Computed values

crystal & space group & case & theory & remark & result & experiment \\
\hline
W-Ni compound WNi$_{2}$ & P6/mmm, #191 & - & HISS & - & elastic tensor component C$_{13}$ 147.4 GPa; elastic tensor component C$_{33}$ 641.7 GPa; elastic tensor component C$_{44}$ 60.81 GPa; ν$_{H}$ 0.347; longitudinal wave speed c$_{L}$ in a polycrystal 5.536 km s⁻¹; transverse sound velocity v$_{t}$ of the polycrystalline aggregate 2.682 km s⁻¹ & - \\
MgO$_{2}$ (magnesium oxide) & Pa$\bar{3}$, #205 & -1.5% uniaxial strain along [001] & WC & - & mean atomic volume 9.5 Å^3/atom & - \\
ordered SnHgSe$_{0.5}$Te$_{1.5}$ & R3m, #160 & - & HSE06 & doubtful: it includes the strain energy of another functional's geometry & formation energy -0.18 eV/atom & - \\
Zr$_{3}$Nb$_{3}$N$_{4}$ (zirconium niobium nitride) & R32, #155 & on the lattice of Zr3Mo3N4 & r2SCAN & - & average nearest-neighbor distance ⟨d$_{NN}$⟩ 2.163 angstrom; average Nb-site bond length (4 nearest neighbors) 2.153 angstrom & - \\
YScP$_{2}$ (yttrium scandium phosphide) & R$\bar{3}$m, #166 & - & PET-OMAD-S (machine-learned potential) & without LO-TO splitting & ω$_{max}$(Γ) 325 1/cm & - \\
CaPdAlSi2 & I-4m2 & - & optB88-vdW & - & compression modulus 90 GPa & - \\
Rh-Pt-Al compound RhPtAl$_{2}$ & I4/mmm, #139 & - & HSE06 & doubtful: it includes the strain energy of another functional's geometry & formation energy -1.23 eV/atom & - \\
W$_{4}$MoC$_{4}$ (tungsten molybdenum carbide) & I4/m, #87 & on the lattice of Ta4MoC4 & PET-MAD-S 1.6 (machine-learned potential) & - & lowest optical-branch frequency at the BZ center (negative for an imaginary mode) -52.71 1/cm & - \\
Zn$_{3}$PI$_{3}$ & Pm, #6 & - & PBEsol & - & lowest optical-branch frequency at the BZ center (negative for an imaginary mode) 35.60 1/cm; direction-averaged optical dielectric constant 6.155; orientationally averaged refractive index in the long-wavelength limit 2.481 & - \\
L10 CuAu & P4/mmm, #123 & -1% uniaxial strain along [110] & TPSS & - & mean atomic volume 14.5 Å^3/atom & unstrained CuAu (P4/mmm): volume = 14.39 Å³/atom (diffraction) \\
CuO (copper oxide) & P4$_{2}$/mmc, #131 & - & PBEsol & - & basal-plane ρλ 15.91 10⁻¹⁶ Ω m²; ρ$_{0λ}$ along c 8.045 10⁻¹⁶ Ω m² & - \\
ZrPt2S2Se4 & C2/m & - & HSE06+D3(BJ) & - & electron effective mass m* 0.63 m0 & - \\
BiGaWO6 & P312 & - & PBEsol & - & mean atomic volume 12.7 Å^3/atom & - \\
Mg2CdIr9 & Imm2 & - & PBEsol & - & mean atomic volume 14.5 Å^3/atom & - \\
YNi4Ge & Cmmm & - & r2SCAN & - & calculated band gap E$_{g}$ 0.00 eV & - \\
NaLaVO$_{4}$ (sodium lanthanum vanadium oxide) & P4/nmm, #129 & - & vdW-DF-cx & not the ground state & magnetization M 0.11 μB per atom & - \\
ordered Sn$_{0.25}$Si$_{0.75}$ & R$\bar{3}$m, #166 & +3% biaxial strain in the (0001) plane & GFN1-xTB (tight binding) & - & E(ε) − E(0) 18.42 meV atom⁻¹; average of the two in-plane principal stresses (tension taken as positive) 3.804 GPa & - \\
BaCu$_{3}$O$_{4}$ (barium copper oxide) & Cmmm, #65 & - & N12 & - & formation energy -1.05 eV/atom & - \\
Ta-Ti-V-Co compound Ta$_{6}$TiVCo$_{4}$ & Amm2, #38 & - & LDA & - & mean atomic volume 14.3 Å^3/atom & - \\
SnSi5 & I-4m2 & - & LDA & - & formation energy 0.09 eV/atom & - \\
Nb-Mo-Al compound Nb$_{2}$MoAl & P4$_{2}$/mmc, #131 & - & LDA & - & mean atomic volume 15.9 Å^3/atom & - \\
Rh-Pd compound RhPd & P4/mmm, #123 & - & r2SCAN & - & mean atomic volume 14.3 Å^3/atom & - \\
HfNb$_{2}$C$_{2}$ (hafnium niobium carbide) & R$\bar{3}$m, #166 & - & r2SCAN-L & - & density of states within about 0.2 eV of the Fermi energy 0.268 states/eV per atom & - \\
CaYS$_{2}$ (calcium yttrium sulfide) & R$\bar{3}$m, #166 & - & r2SCAN & - & ρ$_{ab}$ (phonon-limited, 300 K) 20.17 μΩ cm; c-axis electron-phonon resistivity at room temperature 28.37 μΩ cm; λ 0.339; conduction-electron mean free path at room temperature 7.811 nm & - \\